Within r²SCAN, AlBAsSb (Pmm2) (+1% biaxial strain in the (001) plane) is found to have a volume of 21 Å³ per atom.

La₂NiZn (Amm2) (+3% biaxial strain in the (001) plane) was studied in HSE06, where its volume equals 27 Å³ per atom.

Within r²SCAN, cadmium indium selenide (I4/m) is found to have a volume of 30 Å³ per atom.

Ba₂MgCdPt₄In₂ (C222) was studied in HISS+SOC, where its volume equals 24 Å³ per atom.

Within HSE06, Nb2Co3Cu (R-3m) (remark: doubtful: the cells may be in different spin or electronic states, so their differences needn't come from the stated change) is found to have a volume of 13 Å³ per atom.

Within vdW-DF3-opt1, TaNbAsP (Pmm2) is found to have a volume of 17 Å³ per atom.

Within r²SCAN, Ca₄MgCdPd₄ (C2/m) is found to have a volume of 23 Å³ per atom.

CuSc2O (R3m) (-3% biaxial strain in the (0001) plane) was studied in LDA, where its volume equals 13 Å³ per atom.

Within vdW-DF2, Na₂PbOTe (P4/mmm) is found to have a volume of 24 Å³ per atom.

Within PBEsol, anatase titanium(IV) oxide (-0.75% uniaxial strain along [100]) is found to have a volume of 11 Å³ per atom. Experimentally, unstrained TiO2 (I41/amd) has a volume of 11.35 Å³/atom (298 K, diffraction).

VPbO₂ (R3̄m) (+2% uniaxial strain along [11-20]) was studied in BEEF-vdW, where its volume equals 15 Å³ per atom.

LiCaCoH6 (F-43m) (-2% biaxial strain in the (110) plane) was studied in r²SCAN, where its volume equals 8 Å³ per atom.

Within PBEsol, LiGaSe2 (P-4m2) is found to have a volume of 23 Å³ per atom. In the lab, LiGaSe2 (Pna21) shows a volume of 22.98 Å³/atom (diffraction).

Within HSE06+D3(BJ), Sb₄Se₃ (R3̄m) (+1% uniaxial strain along [1-100]) is found to have a volume of 26 Å³ per atom.

Within PBEsol, Sr3InO (Pm-3m) (-2% biaxial strain in the (001) plane) is found to have a volume of 27 Å³ per atom.

Within OFR2, Mg₂ZnCdTe₄ (Pm) (-2.4% biaxial strain in the (001) plane) is found to have a volume of 31 Å³ per atom.